First-principles data

[r2SCAN] BaMg₂Au in Cmcm, orthorhombic, (001) surface plane, thickness t = 16.8 Å: ⟨dNN⟩ = 2.934 Å, vertical distance between the film's topmost and bottommost nuclei = 15.50 Å, shortest interatomic distance = 2.760 Å
[HSE06+D3(BJ)] HfTi₂Te₂Se₄ in C2/c, monoclinic (remark: doubtful: it includes the strain energy of another functional's geometry): mixing energy relative to HfTi₂Se₆ and HfTi₂Te₆ in the P3̄1c structure = 13.04 meV atom⁻¹
[HSEsol] IrSiTe in P21/c, (010) surface, 9.4 Å film: electron affinity χ = 4.8 eV
[AM05] LiSrBi in Pnma, orthorhombic, neutral vacancy on the Bi sublattice (V_Bi), 24-atom supercell, referenced to the pure elements: formation energy E_f = 3.7 eV
[r2SCAN+SOC] Ti3Rh2Pd in P4/mmm, (110) surface, 6.1 Å film: mean density of states in a window of roughly ±0.2 eV centred on EF = 1.021 states/eV per atom
[HSE06] SrAcO₂I in I4mm, tetragonal, substitutional Br impurity at the I site (Br_I), 1 of 5 replaced: theoretical max. energy gap near EF = 4.244 eV, theoretical highest occupied to lowest unoccupied eigenvalue gap = 4.244 eV
[HSE12] VMoO5 in P4/n, Te substituting for Mo, 1 in 4: net μ_spin per cell = 2 μ_B, highest spin moment of any atom = 0.507 μ_B
[r2SCAN] CrB-type scandium monosilicide, substitutional Fe impurity at the Sc site (Fe_Sc), 1 of 14 replaced: cell length a = 3.955 Å, b = 9.832 Å, cell parameter along the c axis = 3.653 Å, mean dopant–neighbour distance over the 7 closest atoms = 2.737 Å, per-atom volume change ΔV/V0 = -1.813 %
[HSE06] monoclinic potassium sodium copper phosphide K3NaCu2P2 in Pm, rubidium atom occupying a potassium lattice site (site 2 of 3), 1 in 12 (remark: doubtful: it includes the strain energy of another functional's geometry): substitution energy = 0.2 eV
[LDA] CaTiF₆ (calcium hexafluorotitanate), (001) thin film, thickness of about 8 Å, with substitution of the outermost F by Br: electron affinity χ = 5.1 eV
[AM05] Sr3MgP in Pm-3m: mean density of states in a window of roughly ±0.4 eV centred on EF = 0.894 states/eV per atom
[LDA] r-TiAl₂, substitutional Ni impurity at the Al site (Ni_Al) (next to 8 Al and 4 Ti), 1 of 16 replaced: mean density of states in a window of roughly ±0.4 eV centred on EF = 0.476 states/eV per atom
[LDA] Ba2AlTe4 in P21/m, neutral Te vacancy (site 3 of 3), 28-atom cell (remark: doubtful: the cells may differ in a second way, such as a distortion that only some of them made, so their differences needn't come from the stated change): mean density of states in a window of roughly ±0.4 eV centred on EF = 0.031 states/eV per atom
[PBEsol] Ir5Pd in P-3m1, (10-10) surface, 9.4 Å film: work function φ = 5.3 eV
[r2SCAN] 8H-silicon carbide, substitutional Se impurity at the C site (Se_C) (site 4 of 4), dopant: Se, 3.12%: cell length a = 3.100 Å, cell parameter along the c axis = 20.31 Å, mean dopant–neighbour distance over the 4 closest atoms = 2.310 Å, per-atom volume change ΔV/V0 = 2.241 %
[r2SCAN] Ti₂Co in I4/mmm, tetragonal, (101) surface plane, thickness t = 11.3 Å: theoretical energy gap = 0.0 eV [experimental value: bulk Ti2Co (Fd-3m): band gap = 0 eV (a metal, no gap)]
[r2SCAN] Y₆RhZn in C2/m, monoclinic, neutral vacancy on the Rh sublattice (V_Rh), 32-atom supercell: mean density of states in a window of roughly ±0.4 eV centred on EF = 1.222 states/eV per atom
[PET-OMAD-S (machine-learned potential)] Y₂Pt₆P in R3̄m, rhombohedral, (0001) surface plane, thickness t = 22.7 Å: E_surf = 1.1 J/m2
[r2SCAN] ScCu₃Ga₂ in P6₃/mmc, hexagonal, (101̄0) surface plane, thickness t = 10.7 Å: mean density of states in a window of roughly ±0.2 eV centred on EF = 0.436 states/eV per atom
[optPBE-vdW] AgCuPS₄ in I4̄, tetragonal, substitutional As impurity at the P site (As_P), 1 of 5 replaced: mean density of states in a window of roughly ±0.4 eV centred on EF = 0.588 states/eV per atom
[HSE06] Fe₄Ni₅ in I4/mmm, tetragonal, (100) surface plane, thickness t = 11.3 Å (remark: doubtful: it includes the strain energy of another functional's geometry): E_surf = 2.1 J/m2
[r2SCAN+SOC] TaPd₂ in I4/mmm, tetragonal, (001) surface plane, thickness t = 8.4 Å: E_surf = 2.2 J/m2
[HSEsol] Cs₅CuSb₂ in R3̄m, rhombohedral, (101̄0) surface plane, thickness t = 9.2 Å: E_vac − E_VBM = 1.5 eV
[r2SCAN] GaAlIn4P3Sb3 in Pmm2: formation energy from the elements = -0.3 eV per atom
[mBEEF] RbPbTlBr₆ in P312, trigonal, (112̄0) surface plane, thickness t = 3.8 Å: E_vac − E_VBM = 7.1 eV
[PBEsol] RuNi5 in Pmmn, (010) surface, 11.2 Å film: magnetic moment = 0.2 μB/atom
[HSE06] Au₆Sn₂Bi in C2/c, monoclinic, (001) surface plane, thickness t = 14.0 Å (remark: doubtful: it includes the strain energy of another functional's geometry): E_surf = 0.4 J/m2
[r2SCAN+D3(BJ)] Hf3Ti2S10 in C2/m, sheet, 2 layers: cleavage energy = 0.4 J/m2
[r2SCAN] Nb₂O₅ (niobia) in P1̄, triclinic, substitutional Ge impurity at the Nb site (Ge_Nb), 1 of 8 replaced: net μ_spin per cell = 1 μ_B, highest spin moment of any atom = 0.783 μ_B
[r2SCAN+rVV10] trigonal Se in P3121, Mo substituting for Se, 1.85% Mo: cell length a = 4.233 Å, cell parameter along the c axis = 5.061 Å, mean dopant–neighbour distance over the 2 closest atoms = 2.424 Å, per-atom volume change ΔV/V0 = -1.780 %
[HSE06] Na₄MgZnCl₄Br₄ in Immm, orthorhombic: mixing energy relative to Na₂MgCl₂Br₂ and Na₂ZnCl₂Br₂ in the Cmmm structure = 0.378 meV atom⁻¹
[r2SCAN] ordered In₀.₇₅Ga₀.₂₅Sb in I4̄2m, tetragonal, neutral vacancy on the Ga sublattice (V_Ga), 40-atom supercell: average outward relaxation of the first-neighbor shell around the defect = -0.306 Å, largest displacement of a host atom = 0.307 Å